Calculated properties

* Ni5 O15 Sr6 (P321): r2SCAN+U cell volume per atom 12.3 Å³/atom
* Br2 Cd2 I2 Te3 (P3̄m1): r2SCAN+D4 cell volume per atom 33.8 Å³/atom
* Al3 As5 In2 (I4̄m2): r2SCANh cell volume per atom 24.8 Å³/atom
* Ga3SiAsTeSe2 (P3m1): vdW-DF3-opt2 cell volume per atom 25.6 Å³/atom
* F6 Mg1 Pd1 (P3̄1c): r2SCAN meta-GGA cell volume per atom 11.7 Å³/atom; vs measured: F6 Mg1 Pd1 (R-3): volume 12.06 Å³/atom (diffraction)
* GaGe2Si4As (Pmm2): r2SCAN meta-GGA cell volume per atom 21.4 Å³/atom
* La7BiP3S3 (R3): r2SCAN meta-GGA cell volume per atom 28.1 Å³/atom
* Bi2 Sr1 Te4 (R3̄m): HSE06+D3 cell volume per atom 34.0 Å³/atom
* MoB3As5 (P3m1): r2SCAN meta-GGA cell volume per atom 15.4 Å³/atom
* Ge1 S2 Zn1 (P3m1): r2SCAN meta-GGA cell volume per atom 20.7 Å³/atom
* GeSi3O8 (P3221): r2SCAN meta-GGA cell volume per atom 12.8 Å³/atom
* MoRuP (Pnma): r2SCAN meta-GGA cell volume per atom 13.5 Å³/atom
* As₂Se₃ (arsenic triselenide) (R3̄m): r2SCAN+D4 cell volume per atom 23.2 Å³/atom; vs measured: As2Se3 (P21/c): volume 25.93 Å³/atom (diffraction)
* Ga1 Li2 (Cmcm): r2SCAN meta-GGA cell volume per atom 15.4 Å³/atom; vs measured: volume 15.83 Å³/atom (diffraction)
* Dy1 Nd1 Ni3 O1 P3 (P4/nmm): revTPSS cell volume per atom 14.5 Å³/atom
* Cu3 Ga1 Lu2 O6 (P6₃/mcm): r2SCAN+U cell volume per atom 13.3 Å³/atom